Measurements on BaSe (Fm-3m) at ambient pressure find a volume of 35.94 Å³/atom (diffraction). PBEsol gives rock-salt BaSe (at a pressure of 4 GPa) a cell volume per atom of 32.5 Å³/atom.